SrPd2Zn3 in P6/mmm, no. 191; r²SCAN; volume: 18.3 Å³/atom
Ir3S4 in C2/m, no. 12; r²SCAN; volume: 16.1 Å³/atom
KTbMo2O8 in Pbcn, no. 60; r²SCAN; volume: 15.6 Å³/atom; vs measured: volume = 15.33 Å³/atom (100 K, diffraction)
Ba6PdP2N in P2_1/c, no. 14; r2SCAN+rVV10; volume: 33.4 Å³/atom
PdZn3Al12 in P4/mmm, no. 123; r²SCAN; volume: 15.5 Å³/atom
HfTaC2 in R-3m, no. 166; r²SCAN; volume: 11.7 Å³/atom
K2BaCeF8 in I-4m2; r²SCAN; volume: 17.5 Å³/atom
LaSn3 in P63/mmc; r²SCAN; volume: 28.1 Å³/atom; vs measured: LaSn3 (Pm-3m): volume = 27.17 Å³/atom (diffraction)
CaTa6Sn6 in P6/mmm, no. 191; r²SCAN; volume: 21.4 Å³/atom
UCuSn in P6_3/mmc, no. 194; r²SCAN; volume: 22.7 Å³/atom
Ru4AlGe3 in P4/mmm, no. 123; r²SCAN; volume: 13.5 Å³/atom
Mg3Zr2Cu4 in P-3m1; r²SCAN; volume: 16.6 Å³/atom
Ca5Ag2Sn in I4/mcm, no. 140; r²SCAN; volume: 30.1 Å³/atom
Zn4As2Se in Cmcm; r²SCAN; volume: 21.2 Å³/atom
Cd(SO2)2(AsF6)2 in Fdd2, no. 43; r²SCAN; volume: 13.7 Å³/atom
Ca6MgIn3 in P21/m; r²SCAN; volume: 30.6 Å³/atom
Sr4GeTe5 in I4, no. 79; r2SCAN+rVV10; volume: 35.5 Å³/atom
ScNb5C3 in C2/m; r²SCAN; volume: 14.5 Å³/atom
CsK2Au3Bi2 in R-3m, no. 166; r2SCAN+rVV10; volume: 31.9 Å³/atom
NaCuAl2Se4 in I-42m, no. 121; r²SCAN; volume: 23.8 Å³/atom
BaZn2F7 in Cmmm, no. 65; r²SCAN; volume: 13.1 Å³/atom
Na2BeSi2O6 in Fdd2, no. 43; r²SCAN; volume: 11.5 Å³/atom; vs measured: volume = 11.67 Å³/atom (diffraction)
LaYAuZn in F-43m; r²SCAN; volume: 24.9 Å³/atom
Li4HfRuO6 in C2, no. 5; r²SCAN; volume: 9.5 Å³/atom
C4H8Br4O2Sn in Pbcn, no. 60; r2SCAN+rVV10; volume: 14.2 Å³/atom; vs measured: volume = 14.56 Å³/atom (298 K, diffraction)
BaPd2As2 in P4/nmm, no. 129; r²SCAN; volume: 21.1 Å³/atom
Ca2Nb3O8 in C2/m, no. 12; r²SCAN; volume: 13.3 Å³/atom
Cs2K4Mg2O5 in C2/m, no. 12; r²SCAN; volume: 21.6 Å³/atom
ordered Hg0.5Cd0.5CO3 in C2/c, no. 15; r²SCAN; volume: 12.1 Å³/atom
NpP2O6F2 in C2/m, no. 12; r2SCAN+rVV10; volume: 13.7 Å³/atom
Zr3Au4Zn4 in Immm, no. 71; r²SCAN; volume: 17.4 Å³/atom
LaPd2Sn2 in I4/mmm; r²SCAN; volume: 23.1 Å³/atom